Calculated properties

HSE06 hybrid DFT run on tetragonal Al1 As4 Cu1 Si2 [I-4, no. 82] finished: computed energy gap = 1.4 eV
r2SCAN meta-GGA run on cubic Au1 Rb1 [Fm-3m, no. 225] finished: volume = 42 Å³ per atom [measured: Au1 Rb1 (Pm-3m): volume = 34.41 Å³/atom (293 K, diffraction)]
r2SCAN meta-GGA run on half-Heusler YPdBi [F-43m] finished: E_f = -1.1 eV/atom
r²SCAN+rVV10 run on monoclinic Bi1 In1 Pb3 [Cm, no. 8] finished: net magnetic moment μ = 0.0 μB/atom
G₀W₀@r²SCAN run on hexagonal C2 Ti1 W1 [P6₃/mmc, no. 194] finished: τ_e at 2 eV (G₀W₀) = 12.5 fs, G0W0 electron inelastic scattering length at 2 eV = 4.3 nm, G0W0 electron inelastic scattering length at 5 eV = 1.0 nm, hot-hole lifetime at 2 eV (G0W0) = 14.0 fs, inelastic mean free path (IMFP) of 2 eV holes from G₀W₀ = 8.2 nm
HSE06 hybrid DFT run on Rb9In4As7 [Cmce] finished: computed energy gap = 1.1 eV
r²SCAN+rVV10 run on hexagonal N1 Na1 Sn1 [P6₃mc, no. 186] finished: volume = 17 Å³ per atom [measured: volume = 17.44 Å³/atom (220 K, diffraction)]
r2SCAN meta-GGA run on rhombohedral Ge1 In3 O6 [R-3, no. 148] finished: r2SCAN electron-phonon resistivity at 300 K in the lowest-resistivity direction = 21.66 μΩ cm, maximum-to-minimum directional resistivity ratio from the r²SCAN functional = 1.08, phonon-limited electrical resistivity at 77 K from the Ziman formula = 1.56 μΩ cm, r2SCAN phonon-limited TCR at 300 K = 0.462 % per K, Drude momentum relaxation time at T = 300 K calculated with r²SCAN = 17.6 fs, plasma energy ħω_p (r2SCAN) = 3.54 eV
r2SCAN meta-GGA run on monoclinic Cd1 Mg2 Sb6 Sr3 Zn3 [Cm, no. 8] finished: shear modulus = 26 GPa, Young's modulus E = 64 GPa
HSE06 hybrid DFT run on Ba5PrCoHf5O18 [R3] (remark: 4f levels left out) finished: computed energy gap = 4.6 eV
r²SCANh run on cubic GeS [Fm-3m, no. 225] finished: computed energy gap = 0.1 eV [measured: GeS (orthorhombic, Pnma): band gap = 1.8 eV]
r2SCAN meta-GGA run on AlB2-type MnB2 [P6/mmm] finished: B_0 = 196 GPa [measured: bulk modulus = 169.9 GPa (powder, X-ray diffraction in a diamond anvil cell)]